Simulation summary

ZnGd$_{2}$S$_{4}$ (P2$_{1}$) by DFT-PBE -> net magnetic moment μ 0.00 μB/atom
V$_{2}$HgI$_{4}$ (Fd-3m) by r2SCAN+U+rVV10 -> net magnetic moment μ 0.86 μB/atom
Ni$_{9}$Ta$_{2}$Mg (R-3m) by DFT (r2SCAN) -> atomic volume 11.8 Å³/atom
Cu$_{3}$Sr$_{2}$O$_{4}$Br$_{2}$ (I4/mmm) by DFT (r2SCAN) -> mass per unit volume 4.85 g/cc, energy relative to competing phases 6 meV per atom, cohesion energy 4.33 eV atom⁻¹
ZrPt2Cu (Pmmn) by DFT (r2SCAN) -> net magnetic moment μ 0.00 μB/atom
Zn$_{2}$P$_{2}$S$_{6}$ (C2/m) by r2SCAN+rVV10 -> atomic volume 19.8 Å³/atom
wolframite-type TaInO$_{4}$ by DFT (r2SCAN) -> bulk modulus 190 GPa; vs experimental value: bulk modulus 179 GPa (powder, X-ray diffraction under pressure)
PdMgTl$_{2}$F$_{6}$ (I4/m) by r2SCAN+rVV10 -> atomic volume 15.1 Å³/atom
Sn$_{2}$BF$_{7}$ (C2/m) by r2SCAN+rVV10 -> net magnetic moment μ 0.00 μB/atom
CuFeF6 (P21/m) by DFT (r2SCAN) -> net magnetic moment μ 0.00 μB/atom
MoTa$_{2}$SnS$_{6}$ (P6$_{3}$22) by r2SCAN with spin-orbit coupling -> r²SCAN spin-splitting energy ΔE at the VBM 0.000 meV, valence-band-edge Rashba constant calculated with r²SCAN 0.05 eV Å, single-axis spin fraction at the valence band edge in r²SCAN 49 %, overall single-axis fraction of the VBM spin texture (r2SCAN) 49 %, CB-edge spin splitting Δ$_{c}$ from r2SCAN 27 meV
Er3NiGa3Si2 (P-62m) by DFT (r2SCAN) (remark: 4f moments left out) -> net magnetic moment μ 0.00 μB/atom